Formula; Symmetry; Theory; Mean hole mass in HSE06 [mₑ]; lab value
barium zinc oxysulfide; Cmcm, no. 63; HSE06 with spin-orbit coupling where it matters, averaged at 300 K, over all directions; 0.82; -
CaAs2P; P-1, no. 2; HSE06 with spin-orbit coupling where it matters, averaged at 300 K; 0.34; -
wurtzite cadmium telluride; -; HSE06 with spin-orbit coupling where it matters, averaged at 300 K, over all directions; 0.61; CdTe (F-43m): hole mass = 0.72 mₑ (of the heavy hole)
TlIn3Se4; I422, no. 97; HSE06 with spin-orbit coupling where it matters, averaged at 300 K, over all directions; 0.45; -